Computed values

Ga4 S1 Se1 Te2, 2D sheet; rSCAN (remark: doubtful); EA 3.97 eV
(100)-oriented Si3 Sn1 surface (C2/m), H-capped slab of thickness 6.6 Å; AM05; EA 3.45 eV
wurtzite InP (P63mc), (10-10) surface, 7.2 Å film; DFT-PBEsol; EA 4.01 eV [lab value: InP (F-43m): electron affinity 4.4 eV (approximate value)]
(100)-oriented α-potassium bifluoride surface, 5.6 Å thick; DFT-PBEsol; EA 1.47 eV
Mo1 O8 V2 (Cm), 2D sheet, 1L nanosheet; r²SCAN+rVV10 (remark: doubtful); EA 7.14 eV
Na2PS3 (C2/m), (110) surface, 11.1 Å film; HSE06@PBE; EA 1.73 eV
Mg2PCl (P3m1), (11-20) surface, 5.9 Å film; HSE06@PBE; EA 3.54 eV
GaGeTe (gallium germanium telluride), neutral missing Te atom (v_Te) in a sheet, supercell of 24 atoms; DFT (LDA) (remark: doubtful); EA 4.81 eV
Ga6Se3Te2S, neutral Te-on-Se antisite (site 1 of 2) in a sheet, 36-atom cell; PBE+D3(BJ) (remark: doubtful); EA 3.67 eV
rutile ZnF2 (P42/mnm), (001) surface, 7.8 Å film; HSE06@PBE; EA 3.49 eV
W2SSe2Te (Cm), sheet, 2 layers; DFT (LDA) (remark: doubtful); EA 3.65 eV
MgC2 (magnesium acetylide) (I4/mmm), (001) surface plane, 16.9 Å thick; DFT (LDA); EA 5.09 eV
alpha-tin monoxide, 2D sheet, 1L nanosheet; DFT (LDA); EA 2.78 eV [lab value: SnO (P4/nmm): electron affinity 3.8 eV (printed film about 4 nm thick, UPS)]
(100)-oriented beta-gallium oxide surface (C2/m), 6.0 Å thick; revPBE; EA 4.57 eV [lab value: electron affinity 4 eV (single crystal, (100) face, photoemission spectroscopy)]
O2 Pb1 Sn1 (P4mm), 2D sheet, 2-layer; DFT-HSE06 (remark: doubtful); EA 4.32 eV
YNbO4 (P2/c), (001) surface, 5.3 Å film; HSE06@PBE; EA 2.38 eV
MgCdSSe (P3m1), (11-20) surface, 6.2 Å film; RPBE+D3; EA 3.51 eV
Hf3 S6 Se2 Sn1 (C2/m), 2D sheet, 2-layer; r²SCAN+rVV10; EA 6.33 eV
Ga2S3 (gallium(III) sulfide) (Imm2), (100) surface plane, 9.1 Å thick; DFT-HSE06; EA 3.60 eV
α-LiGaO2 (R-3m), (11-20) surface, 4.4 Å film; DFT-PBEsol; EA 3.49 eV
Al2SeS, sheet; PBE+D3 (remark: doubtful); EA 3.92 eV
CdV2O6 (C2/m), (010) surface, 5.4 Å film; DFT-PBEsol; EA 4.95 eV
In3GaAlP5 (Imm2), (010) surface, 4.0 Å film; DFT-r2SCAN; EA 3.64 eV
Mo1 S3 Se1 W1 (Pm), 2D sheet, 2-layer; PBE+D3(BJ) (remark: doubtful); EA 4.64 eV